Formula	Symmetry	System	Functional	Remark	Result	observed
CdPb4S3Se2	I4/mmm	-	GGA-PBEsol	-	mean electron mass 0.27 electron masses	-
ZrSnSe2Te2	P2/m	-	rVV10	-	bulk modulus 32 GPa	-
Ag2AuGaF6	C2/m	-	LDA	-	energy of formation -1.83 eV per atom	-
LiNbPt2	P4/mmm	-	LDA	-	theoretical band gap 0.00 eV	-
Ti2ReIr2CoAl2	P-4m2	-	AM05	-	volume 13.6 Å³ per atom	-
Ti2CoNi2Si4	P-3m1	-	LDA	-	density of states within about 0.2 eV of the Fermi level 0.596 states/eV per atom	-
MgSn3O4	P4mm	-	MACE-MPA-0+D3(BJ) (machine-learned potential)	-	energy of formation -1.72 eV per atom	-
rutile NiF2	P42/mnm	-	GGA-PBEsol	without LO-TO splitting	top optical phonon 495 cm⁻¹	-
ScGa2N3	Amm2	-	r²SCAN	-	mean electron mass 0.16 electron masses	-
MoCo3Si4	R3	under biaxial strain of +3% in the (10-10) plane, other dimensions fixed	r²SCAN	-	density of states within about 0.2 eV of the Fermi level 0.709 states/eV per atom; mean in-plane stress, positive in tension 12.29 GPa	-
K2Se5	C2/m	-	GGA-PBEsol	-	volume 27.7 Å³ per atom	-
stannite CuMn2InSe4	-	-	LC-ωPBE	-	theoretical smallest direct gap 6.456 eV; largest spin moment on one atom 4.534 μB	-
BiOF	R-3m	pressurized to 3 GPa	GGA-PBEsol	-	volume 14.8 Å³ per atom	BiOF (P4/nmm) at ambient pressure: volume 14.66 Å³/atom (diffraction)
Sn7Si2C3	P3m1	-	r²SCAN	-	energy of formation 0.57 eV per atom	-
TePCl	P3m1	-	PBEsol+D3	without LO-TO splitting	top optical phonon 363 cm⁻¹	-
In4GaP3As2	Imm2	-	r²SCAN	-	median energy of the optical transitions 4.218 eV	-
Hf2TiPd4P4	Pm	-0.75% uniaxial deformation along [001]	r²SCAN	-	volume 16.0 Å³ per atom	-
In3B3P2Sb3As	P1	-	GGA-PBEsol	-	density of states within about 0.4 eV of the Fermi level 0.238 states/eV per atom	-
Nb2FeCoNi2GaAl	Pmm2	-	GGA-PBEsol	-	net moment 0.21 μB per atom	-
Mg2Cd8S6TeSe3	Pm	at 6 GPa	GW (G0W0 from r2SCAN)	-	theoretical band gap 2.24 eV	-
RuRhPtAl	F-43m	in the unit cell of RuCoPtAl	GGA-PBEsol	-	density of states within about 0.2 eV of the Fermi level 1.333 states/eV per atom; mean Fermi velocity 2.311 10⁵ m/s	-
Rb2MgMnF6	Fm-3m	spins alternating (001) planes	GGA-PBEsol	-	theoretical band gap 2.85 eV	-
Ag3In2	Fddd	-	r²SCAN	-	density 9.119 g/cm³; mean distance to the nearest neighbour 2.855 Å; lattice constant a 3.147 Å; lattice constant b 9.858 Å; lattice constant c 25.97 Å; shortest distance from Ag to another atom 2.835 Å	-
RbIBr2	R-3m	+2.4% uniaxial deformation along [0001]	GGA-PBEsol	-	mean electron mass 0.74 electron masses	-